Computed values

zirconium platinum silicide (Zr3Pt2Si4) [#12], +0.75% biaxial strain in the (010) plane
functional: r²SCAN
V/N: 16.9 Å³ per atom

yttrium hafnium nitride (Y4HfN5) [#87]
functional: r²SCAN
V/N: 13.9 Å³ per atom

Ru5Al2In [Cmmm]
functional: GGA-PBEsol
V/N: 14.2 Å³ per atom

Fe2Pt3Pd7 intermetallic [#12]
functional: GGA-PBEsol
V/N: 14.3 Å³ per atom

lanthanum indium telluride (La4In5Te13) [#55]
functional: GGA-PBEsol
V/N: 32.4 Å³ per atom

Fe4Co3NiB4 [Amm2]
functional: r²SCAN
V/N: 8.9 Å³ per atom

bismuth vanadium chloride (BiVCl6) [#148], -2% uniaxial strain along [0001]
functional: SevenNet-0 (machine-learned potential)
V/N: 26.9 Å³ per atom

ordered InP0.5As0.5 [#6], +0.8% biaxial strain in the (001) plane
functional: r²SCAN
V/N: 27.4 Å³ per atom

ordered RbK0.25Na0.25Li0.5Te [#121]
functional: GGA-PBEsol
V/N: 36.0 Å³ per atom

Ag4SnBi [F-43m]
functional: r²SCAN
V/N: 21.2 Å³ per atom

Mg2La2Sb2C [#139]
functional: MACE-MPA-0 (machine-learned potential)
V/N: 25.0 Å³ per atom

MgLaNi intermetallic [#12], at 2 GPa
functional: BEEF-vdW
V/N: 22.9 Å³ per atom

MgY2 [I4/mmm]
functional: HSE
V/N: 29.8 Å³ per atom

rubidium lithium rhodium fluoride (Rb2LiRhF6) [#225]
functional: r²SCAN
V/N: 13.8 Å³ per atom

MoSi2 (moly disilicide) [#123]
functional: GGA-PBEsol
V/N: 15.6 Å³ per atom
experimental value: MoSi2 (I4/mmm): volume = 13.42 Å³/atom (diffraction)

Sn2MnSe3S3 [#8], +0.5% biaxial strain in the (001) plane
functional: rVV10
V/N: 23.8 Å³ per atom

Al3Ga4N4P3 [#44]
functional: r2SCAN+rVV10
V/N: 14.5 Å³ per atom

Ti4RuAu intermetallic [#123], +2.4% uniaxial strain along [001]
functional: MS-PBEl
V/N: 16.3 Å³ per atom

lead sulfide (Pb6S5) [#12]
functional: PET-OMat-S (machine-learned potential)
V/N: 28.2 Å³ per atom

C8H6Br4 [P-1], at 8 GPa
functional: r2SCAN+D3(BJ)
V/N: 11.0 Å³ per atom
experimental value: C8H6Br4 (P-1) at ambient pressure: volume = 14.70 Å³/atom (100 K, diffraction)

TaMnNi5Rh intermetallic [#47], +1.6% uniaxial strain along [010]
functional: PET-OMat-S (machine-learned potential)
V/N: 12.3 Å³ per atom

RuCo2CuAl4 intermetallic [#139]
functional: GGA-PBEsol
V/N: 12.2 Å³ per atom

gallium aluminum antimonide (Ga2Al5Sb7) [#160], +2% biaxial strain in the (0001) plane
functional: SevenNet-l3i5 (machine-learned potential)
V/N: 30.9 Å³ per atom

Cu2As2O7 (copper diarsenate) [#12]
functional: r²SCAN
V/N: 12.3 Å³ per atom
experimental value: Cu2As2O7 (C2/c): volume = 12.40 Å³/atom (293 K, diffraction)

Ca4Sn3O10 [I4/mmm]
functional: N12
V/N: 13.1 Å³ per atom

V2Ta3W2C7 [R3m]
functional: r²SCAN
V/N: 10.4 Å³ per atom

Zn4N2Se [#63]
functional: r²SCAN
V/N: 13.1 Å³ per atom

CaCd [Pnma]
functional: LDA
remark: doubtful: it relaxed to a cell whose proportions differ from the given one's by over 8%
V/N: 26.5 Å³ per atom

TiPd3Au2 intermetallic [#65]
functional: BEEF-vdW
V/N: 16.5 Å³ per atom

ordered In0.5Ga0.25Al0.25N [#44]
functional: HSE
V/N: 13.2 Å³ per atom

lanthanum tin carbide (La3SnC2) [#139]
functional: SOGGA11
V/N: 24.3 Å³ per atom

Ga2Se2Te [I41md], +1% biaxial strain in the (100) plane
functional: MS-PBEl
V/N: 30.7 Å³ per atom
experimental value: unstrained Ga2Se2Te (I41md): volume = 28.26 Å³/atom (diffraction)